{"formula": "VNbTi2Si4", "sg": "Pmmm", "xc": "r2SCAN meta-GGA", "density [g/cm³]": 5.083, "mean nearest-neighbour distance [Å]": 2.544, "a-axis length [Å]": 3.517, "lattice parameter b [Å]": 4.376, "unit-cell parameter c [Å]": 7.472, "avg. NN distance at the Nb site (12 neighbors) [Å]": 2.777}
{"formula": "SnGeF2I2", "sg": "R-3m", "xc": "rev-vdW-DF2", "density [g/cm³]": 5.328, "mean nearest-neighbour distance [Å]": 2.772, "a-axis length [Å]": 3.982, "unit-cell parameter c [Å]": 32.89, "avg. NN distance at the Sn site (6 neighbors) [Å]": 3.136}
{"formula": "Sr", "sg": "Im-3m", "xc": "r2SCAN meta-GGA", "density [g/cm³]": 2.605, "mean nearest-neighbour distance [Å]": 4.171, "a-axis length [Å]": 4.816, "avg. NN distance at the Sr site (8 neighbors) [Å]": 4.171, "measured": "density = 2.52 g/cm³ (γ, bcc, high-temperature phase, actual measurement temperature unclear), a = 4.85 Å (γ, cI2)"}
{"formula": "PbSi2CGe2", "sg": "Imm2", "xc": "r2SCAN meta-GGA", "density [g/cm³]": 5.861, "mean nearest-neighbour distance [Å]": 2.131, "a-axis length [Å]": 3.867, "lattice parameter b [Å]": 11.33, "unit-cell parameter c [Å]": 5.441, "avg. NN distance at the Pb site (2 neighbors) [Å]": 2.387}
{"formula": "CdMgSSe", "sg": "Cm", "xc": "DFT (PBE)", "density [g/cm³]": 3.896, "mean nearest-neighbour distance [Å]": 2.525, "a-axis length [Å]": 15.49, "lattice parameter b [Å]": 4.224, "unit-cell parameter c [Å]": 10.03, "β (conventional cell) [degrees]": 105.2}
{"formula": "Ag3Li", "sg": "Pm-3m", "xc": "r2SCAN meta-GGA", "density [g/cm³]": 8.302, "mean nearest-neighbour distance [Å]": 2.859, "a-axis length [Å]": 4.044, "avg. NN distance at the Ag site (12 neighbors) [Å]": 2.859}
{"formula": "Cu2BeSiC2", "sg": "P-6m2", "xc": "rev-vdW-DF2", "density [g/cm³]": 4.915, "mean nearest-neighbour distance [Å]": 1.965, "a-axis length [Å]": 3.112, "unit-cell parameter c [Å]": 7.583, "avg. NN distance at the Cu site (6 neighbors) [Å]": 2.303}
{"formula": "Ga2BaO4", "sg": "Cc", "xc": "DFT (PBEsol)", "density [g/cm³]": 5.147, "mean nearest-neighbour distance [Å]": 1.960, "a-axis length [Å]": 5.345, "lattice parameter b [Å]": 9.297, "unit-cell parameter c [Å]": 8.850, "β (conventional cell) [degrees]": 90.03}
{"formula": "In", "sg": "Fm-3m", "xc": "DFT (PBEsol)", "density [g/cm³]": 7.464, "mean nearest-neighbour distance [Å]": 3.306, "a-axis length [Å]": 4.675, "shortest interatomic distance involving In [Å]": 3.306, "measured": "In (distorted ccp, I4/mmm): density = 7.31 g/cm³"}
{"formula": "GeSnO4", "sg": "F-43m", "xc": "DFT (PBEsol)", "density [g/cm³]": 2.844, "a-axis length [Å]": 8.417, "avg. NN distance at the Sn site (4 neighbors) [Å]": 1.904}
{"formula": "HfSiO4", "sg": "C2", "xc": "DFT (PBE)", "density [g/cm³]": 3.685, "mean nearest-neighbour distance [Å]": 1.755, "a-axis length [Å]": 9.238, "lattice parameter b [Å]": 5.366, "unit-cell parameter c [Å]": 9.842, "β (conventional cell) [degrees]": 91.72, "measured": "HfSiO4 (hafnon (zircon type), I41/amd): density = 6.97 g/cm³"}
{"formula": "delta′-NbN", "sg": "P63/mmc", "xc": "r2SCAN meta-GGA", "density [g/cm³]": 8.189, "mean nearest-neighbour distance [Å]": 2.234, "a-axis length [Å]": 2.926, "unit-cell parameter c [Å]": 5.847, "avg. NN distance at the Nb site (6 neighbors) [Å]": 2.234, "measured": "a = 2.967, c = 5.547 Å (δ', anti-NiAs type); NbN (cubic, Fm-3m): density = 8.36 g/cm³ (theoretical (X-ray) density)"}
{"formula": "GaSc5Y2N8", "sg": "P4/mmm", "xc": "DFT (PBEsol)", "density [g/cm³]": 5.123, "mean nearest-neighbour distance [Å]": 2.213, "a-axis length [Å]": 4.588, "unit-cell parameter c [Å]": 8.996, "avg. NN distance at the Ga site (6 neighbors) [Å]": 2.239}
{"formula": "ZnNaHBr2", "sg": "Pmmm", "xc": "DFT (PBEsol)", "density [g/cm³]": 4.268, "mean nearest-neighbour distance [Å]": 2.400, "a-axis length [Å]": 3.510, "lattice parameter b [Å]": 3.736, "unit-cell parameter c [Å]": 7.393, "avg. NN distance at the Br site (2 neighbors) [Å]": 2.690}
{"formula": "full-Heusler AlRu2Ti", "xc": "DFT (PBEsol)", "density [g/cm³]": 8.410, "mean nearest-neighbour distance [Å]": 2.609, "a-axis length [Å]": 6.025, "avg. NN distance at the Ru site (8 neighbors) [Å]": 2.609}
{"formula": "SnZnY", "sg": "Ima2", "xc": "DFT (PBEsol)", "density [g/cm³]": 6.809, "mean nearest-neighbour distance [Å]": 2.765, "a-axis length [Å]": 4.442, "lattice parameter b [Å]": 8.449, "unit-cell parameter c [Å]": 7.096, "avg. NN distance at the Y site (12 neighbors) [Å]": 3.272}
{"formula": "α-GeSe", "sg": "Pnma", "xc": "rev-vdW-DF2", "density [g/cm³]": 5.359, "mean nearest-neighbour distance [Å]": 2.588, "a-axis length [Å]": 11.02, "lattice parameter b [Å]": 3.893, "unit-cell parameter c [Å]": 4.381, "avg. NN distance at the Se site (3 neighbors) [Å]": 2.604, "measured": "density = 5.6 g/cm³ (orthorhombic, 298 K), a = 10.84 Å (orthorhombic layered alpha phase, powder, Pnma setting, X-ray diffraction reference card, on the paper's own axes)"}
{"formula": "TiCaO2Te", "sg": "P3m1", "xc": "DFT (PBE)", "density [g/cm³]": 4.905, "mean nearest-neighbour distance [Å]": 2.219, "a-axis length [Å]": 3.660, "unit-cell parameter c [Å]": 7.222, "avg. NN distance at the Te site (9 neighbors) [Å]": 3.119}
{"formula": "MgCaH4", "sg": "P4/mmm", "xc": "DFT (PBEsol)", "density [g/cm³]": 1.776, "mean nearest-neighbour distance [Å]": 2.146, "a-axis length [Å]": 3.551, "unit-cell parameter c [Å]": 5.074, "avg. NN distance at the H site (10 neighbors) [Å]": 2.385}
{"formula": "Sn6C5Ge", "sg": "R3", "xc": "DFT (PBEsol)", "density [g/cm³]": 6.654, "mean nearest-neighbour distance [Å]": 2.221, "a-axis length [Å]": 6.360, "unit-cell parameter c [Å]": 18.06, "average Sn-site bond length (first coordination sphere) [Å]": 2.212}
{"formula": "TiMo2SiC4", "sg": "P3m1", "case": "P3m1 order with 10% unlike pairs", "xc": "r2SCAN meta-GGA", "density [g/cm³]": 5.343, "mean nearest-neighbour distance [Å]": 1.960, "a-axis length [Å]": 3.211, "unit-cell parameter c [Å]": 21.99}
{"formula": "AlYN2", "sg": "P3m1", "xc": "DFT (PBE)", "density [g/cm³]": 4.133, "mean nearest-neighbour distance [Å]": 1.991, "a-axis length [Å]": 3.485, "unit-cell parameter c [Å]": 5.496, "avg. NN distance at the Y site (4 neighbors) [Å]": 2.206}
{"formula": "Cu4NaSe3", "sg": "P4/mmm", "xc": "r2SCAN meta-GGA", "density [g/cm³]": 5.842, "mean nearest-neighbour distance [Å]": 2.539, "a-axis length [Å]": 3.880, "avg. NN distance at the Na site (8 neighbors) [Å]": 3.265}
{"formula": "Ga2NiS2Se2", "sg": "C2", "xc": "DFT (PBEsol)", "density [g/cm³]": 4.749, "mean nearest-neighbour distance [Å]": 2.268, "a-axis length [Å]": 7.515, "lattice parameter b [Å]": 10.38, "unit-cell parameter c [Å]": 5.256, "β (conventional cell) [degrees]": 134.2}